First-principles data

Ag2BeSnS4 (space group I-4) by r2SCAN meta-GGA → E_form -0.55 eV atom⁻¹
YSiHBrF3 (space group P2/m) by r2SCAN meta-GGA → E_form -2.65 eV atom⁻¹
Rb3CuO2F2 (space group Cmcm), (010)-oriented surface by r2SCAN+rVV10 → γ_surf 0.36 J/m²
α-Al2O3, temperature: 300 by DFT (PBEsol) → phonon thermal conductivity κph in the best heat-conducting direction at 300 K (Boltzmann transport, PBEsol functional) 36.66 W m-1 K-1, average lattice thermal conductivity of the isotopically pure crystal at 300 K (BTE, PBEsol) 34.73 W m-1 K-1, four-phonon scattering fraction for heat-carrying phonons at 300 K (BTE, PBEsol) 3.4 %, MFP above which phonons contribute half of κL at 300 K from the Boltzmann transport equation with PBEsol 50.0 nm, a-axis lattice thermal conductivity at 300 K (BTE, PBEsol) 33.69 W m-1 K-1, κph,b (300 K, PBEsol BTE) 33.69 W m-1 K-1; vs measured: thermal conductivity 0.3 W/(cm K), or 30 W/(m K) (corundum, in the basal plane, 298 K)
Sb(BO3)(TeO3) (space group P21) by DD-RSH-CAM with spin-orbit coupling → theoretical smallest vertical gap relative to the band gap Eg, both from DD-RSH-CAM 0.17 eV
Cs2DyAg3Te4 (space group Pnma), (201)-oriented surface by r2SCAN+rVV10 → γ_surf 0.30 J/m²
NiSnO3 (space group R-3) by HSE06 hybrid DFT (remark: with a line 95% as strong at 349 cm⁻¹) → wavenumber of the most intense infrared band calculated with HSE06 457 cm^-1
Bi3O4F2 (space group P42/mnm) by r2SCAN+rVV10 → density ρ 7.92 g/cm^3, decomposition energy (negative if stable) 190 meV per atom, cohesive energy (E_coh) 3.86 eV atom⁻¹, density of states at the Fermi level 0.34 per eV per atom
Li2BaW2O8 (space group P21/c) by HSE06 hybrid DFT → theoretical minimum vertical gap between the valence and conduction bands 6.57 eV, theoretical band gap with SOC 6.52 eV
rhombohedral KIO3 (space group R3m) by r2SCAN meta-GGA → atomic volume 17.9 Å3/atom; vs measured: KIO3 (P1): volume 17.78 Å³/atom (diffraction)
LiIn2AsS2 (space group I-4m2), bands: hse06, direction: fastest, kelvin: 300, field: 100, length: 50 by ensemble Monte Carlo (on r2SCAN's valleys corrected by HSE06) → electron v_avg from x = 0 to 50 nm under an applied field of 100 kV/cm 2.85 10⁷ cm/s, μe along the field (Monte Carlo) 740 cm²/(V s)
CoTi3I2 (space group P63mc) by r2SCAN meta-GGA → theoretical electronic band gap 0.00 eV
body-centered cubic Ag3PO4 by HSE06 hybrid DFT → theoretical minimum vertical gap between the valence and conduction bands 1.91 eV
Zn11SiSb10 (space group P1), temperature: 300 by r2SCAN meta-GGA → lattice contribution to the thermal conductivity at 300 K, maximized over direction (Boltzmann equation, r2SCAN functional) 1.84 W m-1 K-1, isotopically pure average lattice thermal conductivity at 300 K (r2SCAN, BTE) 1.69 W m-1 K-1, four-phonon scattering fraction for heat-carrying modes at 300 K from the Boltzmann transport equation with r2SCAN 8.7 %, r2SCAN BTE mean free path Λ50 at 50% thermal conductivity accumulation at 300 K 107.0 nm, BTE-calculated LTC along the a axis at 300 K using r2SCAN 1.75 W m-1 K-1, BTE-calculated b-direction phonon thermal conductivity κph at 300 K in r2SCAN 1.71 W m-1 K-1
Pt2SnBi (space group P-6m2) by r2SCAN meta-GGA → incompressibility 128 GPa
Nd4Zn12PbSnGe4 (space group Pmm2) by r2SCAN meta-GGA → E_form -0.39 eV atom⁻¹